DFT results

PBE predicts that PtSb2 (Pa-3) (on the lattice of PtBi2) (remark: without LO-TO splitting) has a highest Γ-point phonon frequency of 154 cm⁻¹. Experimentally, unstrained PtSb2 (Pa-3) has a highest zone-centre phonon of 202 cm⁻¹ (single crystal, 295 K, far-infrared reflectivity).

SevenNet-l3i5 (machine-learned potential) predicts that L12 Fe3Al (remark: without LO-TO splitting) has a highest Γ-point phonon frequency of 351 cm⁻¹.

AM05 predicts that HfZrO4 (P-4m2) (remark: without LO-TO splitting) has a highest Γ-point phonon frequency of 654 cm⁻¹.

MACE-MPA-0 (machine-learned potential) gives cubic AuLiGa2 (Fm-3m, No. 225) (remark: without LO-TO splitting) a highest Γ-point phonon frequency of 276 cm⁻¹.